crystal & space group & system & functional & remark & room-temperature resistivity [micro-ohm cm] & measured \\
\hline
Sr-Ga-Sn compound Sr$_{2}$GaSn & Amm2 & - & r2SCAN & doubtful & 63.1 & - \\
In-Zn-Al compound InZn$_{4}$Al$_{2}$ & C2/m & - & PBEsol & - & 11.1 & - \\
WVGe$_{2}$Si$_{2}$ & C2/m & - & PBEsol & - & 16.0 & - \\
Mg-Ti-Au-Cu compound MgTiAuCu & F$\bar{4}$3m & using the MgTiAuAg cell parameters & PBEsol & - & 46.6 & - \\
Mg3Y2Sc & P4/mmm & - & PBEsol & - & 49.7 & - \\
GaBNSb & P3m1 & +3.6% biaxial strain in the (0001) plane, other dimensions held & r2SCAN & - & 57.4 & - \\
Ba-Zn-Ga-Sn compound BaZn$_{2}$GaSn & I4mm & - & PBEsol & - & 24.5 & - \\
PtNiAl2 & Cm & - & PBEsol & - & 11.5 & - \\
BaYPd2Ga2 & P-3m1 & - & r2SCAN & - & 46.8 & - \\
Ba-Mg compound BaMg & P4/mmm & - & r2SCAN & - & 29.2 & - \\
Ca-Zn-Ga-Al compound Ca$_{2}$ZnGa$_{3}$Al$_{4}$ & P$\bar{4}$m2 & - & r2SCAN & - & 23.6 & - \\
Zr$_{3}$NbC$_{2}$N$_{2}$ & Cmmm & - & PBEsol & - & 18.6 & - \\
BaLaIr$_{2}$Ge$_{2}$ (barium lanthanum iridium germanide) & P4mm & - & PBEsol & - & 66.9 & - \\
Zr$_{6}$CN$_{5}$ & P$\bar{3}$1m & - & r2SCAN & - & 27.1 & - \\
PdNiGe (palladium nickel germanide) & P4/nmm & ε_[001] = -1%, uniaxial & r2SCAN & - & 11.2 & - \\
LaAlSi2 & P-3m1 & - & r2SCAN & - & 28.9 & - \\
Ta-Cu-Ga-Al compound TaCuGaAl & Pmmm & - & r2SCAN & - & 7.8 & - \\
Hf-Zr-Ga compound HfZr$_{4}$Ga & P4/mmm & - & PBEsol & - & 51.8 & - \\
Hf-Ta-Nb-Cu compound HfTaNbCu & F$\bar{4}$3m & - & r2SCAN & - & 26.4 & - \\
La-Rh-Pt compound La$_{2}$Rh$_{3}$Pt & R$\bar{3}$m & - & PBEsol & - & 38.1 & - \\
PdCu & R-3m & - & PBEsol & - & 2.7 & PdCu (Pm-3m): resistivity = 5.48 μΩ cm (polycrystal, 295 K, resistometry) \\
ordered Hf$_{0.5}$Zr$_{0.5}$Re$_{2}$ & F$\bar{4}$3m & - & r2SCAN & doubtful & 55.3 & - \\
Nb4C2SiSn & P-6m2 & - & PBEsol & - & 24.3 & - \\
Ca-Au compound Ca$_{2}$Au & I4/mmm & - & PBEsol & - & 11.7 & - \\